Simulation summary

Within SevenNet-0 (machine-learned potential), monoclinic MgPbGe₂N₄ (Cm) is found to have an average volume per atom of 14.4 Å^3/atom. Within SevenNet-0 (machine-learned potential), hexagonal CdHf₅ (P6̄2m) is found to have an average volume per atom of 22.1 Å^3/atom. Within GFN1-xTB (tight binding), rock-salt TiN (Fm3̄m) (biaxial ε∥ = +1%, (001) plane) is found to have an average volume per atom of 9.3 Å^3/atom. Experiment gives unstrained TiN (Fm-3m) a volume of 9.49 Å³/atom (diffraction). Within LAK, orthorhombic TaNbAsP (Imm2) (biaxial ε∥ = -2.4%, (010) plane) is found to have an average volume per atom of 16.6 Å^3/atom. SnGe9 (Imm2) was studied in LDA, where its average volume per atom equals 23.7 Å^3/atom. Within PET-OMat-S (machine-learned potential), VTaO4 (I41md) is found to have an average volume per atom of 11.5 Å^3/atom. WGa3 (I4/mmm) was studied in PBEsol, where its average volume per atom equals 15.1 Å^3/atom. diamond (C) (biaxial ε∥ = +3%, (110) plane) was studied in PBEsol+D3(BJ), where its average volume per atom equals 5.9 Å^3/atom. Experiment gives unstrained C (Fd-3m) a volume of 5.67 Å³/atom (323 K, diffraction). monoclinic ordered Ga₀.₂₅Al₀.₇₅N (Pm) (biaxial ε∥ = +0.75%, (001) plane) was studied in PBEsol, where its average volume per atom equals 10.8 Å^3/atom. Within GFN1-xTB (tight binding), trigonal Si₂CGe (P3m1) (at 8 GPa) (remark: doubtful: it relaxed to a cell whose proportions differ from the given one's by over 8%) is found to have an average volume per atom of 15.6 Å^3/atom. Within PET-OMat-S (machine-learned potential), Bi2RuAlO6 (Fm-3m) (at 2 GPa) is found to have an average volume per atom of 11.6 Å^3/atom. orthorhombic TaW (Cmmm) was studied in PBE, where its average volume per atom equals 17.0 Å^3/atom. Within PBE+D3(BJ), trigonal ordered GaTe₀.₂₅Se₀.₇₅ (P3m1) (biaxial ε∥ = +1.6%, (0001) plane) is found to have an average volume per atom of 26.3 Å^3/atom. Within r2SCAN, Pb2Cd3ZnSe6 (P4/mmm) (at 1.5 GPa) is found to have an average volume per atom of 24.1 Å^3/atom. vysotskite (PdS) (P42/m) (at 12 GPa) was studied in PBE, where its average volume per atom equals 16.2 Å^3/atom. Measurements on PdS (P42/m) at ambient pressure find a volume of 17.08 Å³/atom (diffraction). Within PBE+D3(BJ), 3R-MoSe₂ (biaxial ε∥ = +1.5%, (0001) plane) is found to have an average volume per atom of 20.1 Å^3/atom. Si-XII (biaxial ε∥ = -1%, (0001) plane) was studied in spline MEAM (force field) (remark: doubtful: this method may have relaxed the cell to another structure than the given one), where its average volume per atom equals 17.0 Å^3/atom. Experimentally, unstrained Si (Fd-3m) has a volume of 20.02 Å³/atom (diffraction). Within PBE, hexagonal Al₂Te₃ (P6₁) is found to have an average volume per atom of 32.9 Å^3/atom. Cd2InVO6 (C2/m) was studied in MACE-MPA-0 (machine-learned potential), where its average volume per atom equals 12.2 Å^3/atom. tetragonal ordered Al₀.₅Ga₀.₅N (P4/mmm) (uniaxial [110] strain of -0.5%) was studied in r2SCAN, where its average volume per atom equals 8.8 Å^3/atom. Within PBE, W2MoSi6 (C222) is found to have an average volume per atom of 13.6 Å^3/atom. Within r2SCAN+SOC, 4H-GeC (P63mc) (started as P63mc (form 2)) is found to have an average volume per atom of 11.9 Å^3/atom. Within PBE, tetragonal HfMo₃N₄ (P4/mmm) is found to have an average volume per atom of 10.6 Å^3/atom. orthorhombic CoAg₃ (Cmmm) was studied in PBEsol, where its average volume per atom equals 15.3 Å^3/atom.